Benchmark for LuCoO3 (Pnma)

### Volume
| source | value | notes |
|---|---|---|
| r²SCAN+U+rVV10 | 11.62 Å³/atom | calculated |
| measured | 10.01 Å³/atom | diffraction |